First-principles data

| Crystal | Symmetry | System | Method | Remark | Result | expt. |
|---|---|---|---|---|---|---|
| Fe5PtNi4 | P4/mmm | - | GGA-PBEsol | - | density of electronic states g(E) within roughly 0.2 eV on either side of the Fermi level 0.652 states/eV per atom; spin polarization near E_F -44.48 %; largest single-site spin moment (m_max) 2.640 μ_B | - |
| Ti3MoSi4 | Pmmm | - | GGA-PBEsol | - | cell volume per atom 14.1 Å^3/atom | - |
| SnGeTe2 | P21/m | - | rev-vdW-DF2 | - | E_form -0.18 eV per atom | - |
| La3Ti2N3O4 | I-4m2 | under uniaxial strain of +1% in the [110] direction | GGA-PBE | - | mean lateral strain ε_lat -0.275 % | - |
| ScAl4BN6 | P3m1 | at a pressure of 3 GPa | SevenNet-l3i5 (machine-learned potential) | - | cell volume per atom 10.4 Å^3/atom | - |
| Bi2InSbS6 | - | sheet | HSE06@PBE | - | calculated electronic band gap 1.60 eV | - |
| TiPtSe2Te2 | P3m1 | - | r²SCAN | - | calculated electronic band gap 0.00 eV | - |
| HfZr2TiO8 | Cmm2 | -3% biaxial strain in the (001) plane | r²SCAN | - | lattice parameter a 6.559 angstrom; cell length b 6.570 angstrom; c-axis lattice parameter 6.493 angstrom; calculated density 6.371 g/cm³; average nearest-neighbor distance 1.991 angstrom; shortest O–X distance (X in the first shell) 1.939 angstrom | - |
| Cs2SnGeCl6 | Pm | - | MS2 | doubtful: it includes the strain energy of another functional's geometry | E_form -1.49 eV per atom | - |
| CeNiAs | P6_3/mmc | - | GGA-PBEsol | - | lattice parameter a 4.042 angstrom; c-axis lattice parameter 7.857 angstrom; calculated density 8.177 g/cm³; average nearest-neighbor distance 2.573 angstrom | - |
| NaAgFBr | R3m | - | PET-MAD-S 1.6 (machine-learned potential) | - | cell volume per atom 19.3 Å^3/atom | - |
| WMo2 | P-3m1 | - | DFT-LDA | without LO-TO splitting | highest phonon wavenumber at q = 0 (without LO–TO splitting) 244 cm⁻¹ | - |
| Pb2FeNbO6 | P4/mmm | +1.6% uniaxial strain along [001] | GGA-PBEsol | - | mean lateral strain ε_lat -0.279 % | - |
| fcc lead | - | - | GGA-PBE | - | cell volume per atom 31.8 Å^3/atom | volume = 30.33 Å³/atom (diffraction) |
| GeBiSbTe4 | R3m | ε_biax = +1.6% in the (0001) plane | rVV10 | doubtful | density of electronic states g(E) within roughly 0.2 eV on either side of the Fermi level 0.200 states/eV per atom | - |
| trigonal cesium antimony bromide | P-3m1 | under uniaxial strain of +2% in the [1-100] direction | MACE-MPA-0+D3(BJ) (machine-learned potential) | - | strain energy E_s 0.783 meV per atom; uniaxial stress (+ tensile, − compressive) 0.344 GPa | - |